{"compound": "Sb4N6O", "space_group": "Pnnm", "method": "DD-r2SCANH", "computed bandgap [eV]": 3.24}
{"compound": "Ti2LaBaN5", "space_group": "P4/mmm", "system": "with the lattice vectors of BaLaTi2O5", "method": "LDA", "computed bandgap [eV]": 0.00}
{"compound": "Sn2Si4C3Ge3", "space_group": "Pmm2", "system": "-1% biaxial strain parallel to (010)", "method": "PBEsol", "computed bandgap [eV]": 0.00}
{"compound": "Ir3PtZr2Si4", "space_group": "P-4m2", "method": "HISS+SOC", "computed bandgap [eV]": 0.00}
{"compound": "C6F15P", "space_group": "R-3", "system": "under an applied pressure of 3 GPa", "method": "HSE06+D3", "computed bandgap [eV]": 6.23}
{"compound": "LiGaS2", "space_group": "I-42d", "method": "r2SCAN", "computed bandgap [eV]": 3.56, "experiment": "LiGaS2 (Pna21): band gap = 3.93 eV (300 K, optical absorption)"}
{"compound": "GaZnPdPt", "space_group": "P4mm", "system": "with the lattice vectors of PtPdAgGa", "method": "r2SCAN+SOC", "computed bandgap [eV]": 0.00}
{"compound": "Y2AsPO6", "space_group": "R3m", "system": "with the lattice vectors of Sc2AsPO6", "method": "LDA", "computed bandgap [eV]": 3.54}
{"compound": "PtNa2C6N6", "space_group": "P-31m", "system": "+1% biaxial strain parallel to (0001)", "method": "HSE06", "computed bandgap [eV]": 7.27}
{"compound": "ZnMg3Se3Te", "space_group": "Pmm2", "system": "with the lattice vectors of Cd3ZnSe3Te", "method": "HSE06", "computed bandgap [eV]": 2.42}
{"compound": "PuB12", "space_group": "Fm-3m", "system": "uniaxially strained by +3% along [001]", "method": "HSE06", "computed bandgap [eV]": 0.00}
{"compound": "W2VSi6", "space_group": "Immm", "system": "under an applied pressure of 4 GPa", "method": "LAK", "computed bandgap [eV]": 0.00}
{"compound": "UNa4O5", "space_group": "I4/m", "method": "PBEsol", "computed bandgap [eV]": 2.19}
{"compound": "ZnCoBa2O2S2", "space_group": "P3m1", "system": "+3.6% biaxial strain parallel to (0001)", "method": "HSE06", "computed bandgap [eV]": 2.65}
{"compound": "PdH2", "space_group": "Fm-3m", "method": "HSE06", "computed bandgap [eV]": 0.00}
{"compound": "W3Si5C8", "space_group": "P3m1", "method": "WC", "computed bandgap [eV]": 0.00}